First-principles data

Calculations on CsCl-type YAu with DFT-PBEsol yield a V/N of 22.3 Å³ per atom. Experiment gives it a volume of 22.54 Å³/atom (diffraction). With SevenNet-0 (machine-learned potential), we obtain for trigonal TaSiC2 [#156] a V/N of 12.2 Å³ per atom. Calculations on V2TaNbO8 [C2/m] with DFT (LDA) yield a computed band gap of 0.00 eV. With hybrid DFT (HSE06), we obtain for orthorhombic ZrTiO4 (zirconium titanate) [#30] a computed direct band gap of 4.815 eV. In experiments on ZrTiO4 (alloy, Pbcn), the band gap is 3.65 eV (diffuse reflectance at room temperature). Calculations on a freestanding sheet of Zr2Pt2S4Te3Se with DFT-PBE (remark: doubtful) yield an electronic DOS in a window of about ±0.2 eV centered on the Fermi energy of 0.300 states/eV per atom. Calculations on rhombohedral B2AsN [#160] with DFT (r2SCAN) yield a mass per unit volume of 4.693 g/cm3, an average nearest-neighbor distance of 1.722 Å, a cell length a of 3.033 Å, a lattice parameter c of 29.45 Å and a mean N-site bond distance (CN = 4) of 1.753 Å. With DFT-PBE, we obtain for monoclinic Y4Bi2NbSbSe14 [#12] an E_form of -0.88 eV atom⁻¹. Calculations on hexagonal ZrMoN2 [#187] ((10-10) biaxial strain, ε = -1%) with SevenNet-0 (machine-learned potential) yield a V/N of 10.7 Å³ per atom. With MACE-MPA-0 (machine-learned potential), we obtain for a sheet of Sb2SeTe2 (+1% uniaxial strain along a shortest lattice vector) a total energy per atom referenced to zero strain of 0.394 meV per atom and a uniaxial stress (tension positive) of 0.399 N/m. With DFT-PBEsol, we obtain for tetragonal ZrTi2N2O [#107] ((100) biaxial strain, ε = +1%) an electronic DOS in a window of about ±0.2 eV centered on the Fermi energy of 0.522 states/eV per atom, a total energy per atom referenced to zero strain of 2.622 meV per atom and an average in-plane stress (tensile positive) of 4.012 GPa. Calculations on rutile-type ruthenium oxide (-0.5% uniaxial deformation along [001]) with DFT-PBEsol yield a V/N of 10.3 Å³ per atom. In the lab, unstrained RuO2 (P42/mnm) shows a volume of 10.46 Å³/atom (diffraction). With GFN1-xTB (tight binding), we obtain for rhombohedral SnSi6C7 [#160] ([0001], [1-100] shear strain component = +2.25%) a total energy per atom referenced to zero strain of 1.834 meV per atom and a shear stress component of 2.266 GPa. Calculations on orthorhombic ZnTe (zinc telluride) [#63] with DFT (LDA) yield an E_form of -0.14 eV atom⁻¹. When ZnTe (F-43m) is measured, the formation enthalpy is -28.1 kcal/mol (298 K). Calculations on orthorhombic AlB7P8 [#25] with PBE+D3(BJ) yield an E_form of 0.11 eV atom⁻¹. With HSE06@PBE, we obtain for trigonal Hf2ZrS6 [#164] (+0.75% uniaxial deformation along [1-100]) a computed direct band gap of 2.554 eV. Calculations on orthorhombic Ru5Ga3 [#65] with DFT-PBE yield a V/N of 14.1 Å³ per atom. Calculations on tetragonal SnGeSi6 [#111] with MACE-MPA-0 (machine-learned potential) yield a Hill shear modulus of 38.44 GPa, a Hill-averaged Young's modulus of 99.11 GPa, a single-crystal elastic constant C11 of 116.9 GPa, a single-crystal elastic constant C12 of 57.50 GPa, a single-crystal elastic constant C13 of 58.98 GPa and a single-crystal elastic constant C33 of 119.9 GPa. With HSE06@PBE, we obtain for Pb3HfZr2S9 [P3m1] a computed band gap of 1.75 eV. With PET-OMat-S (machine-learned potential), we obtain for Sc2AlN3 [P-3m1] (on the lattice of Sc2GaN3) a Hill shear modulus of 112.4 GPa, a Hill-averaged Young's modulus of 277.1 GPa, a single-crystal elastic constant C11 of 356.6 GPa, a single-crystal elastic constant C12 of 99.12 GPa, a single-crystal elastic constant C13 of 62.97 GPa and a single-crystal elastic constant C33 of 392.0 GPa. With PBE+D3(BJ), we obtain for trigonal AgCu2Al [#156] (remark: doubtful) an electronic DOS in a window of about ±0.4 eV centered on the Fermi energy of 0.254 states/eV per atom. Calculations on orthorhombic Mo3Mn3B8 [#25] with DFT-PBE yield a magnetization M of 0.39 Bohr magnetons per atom. Calculations on orthorhombic Si3C2Ge [#36] with DFT-PBE yield a cell length a of 3.228 Å, a unit-cell parameter b of 17.80 Å, a lattice parameter c of 5.582 Å, a mass per unit volume of 3.747 g/cm3 and an average nearest-neighbor distance of 1.997 Å. Calculations on hexagonal Nb2SSe3 [#187] ((0001) biaxial strain, ε = +1%) with GFN1-xTB (tight binding) yield an electronic DOS in a window of about ±0.4 eV centered on the Fermi energy of 1.060 states/eV per atom, a total energy per atom referenced to zero strain of 1.515 meV per atom and an average in-plane stress (tensile positive) of 0.975 GPa. With DFT-PBE, we obtain for trigonal MgCdSSe [#156] ((10-10) biaxial strain, ε = -2.4%) a total (electronic + ionic) dielectric constant of 8.6.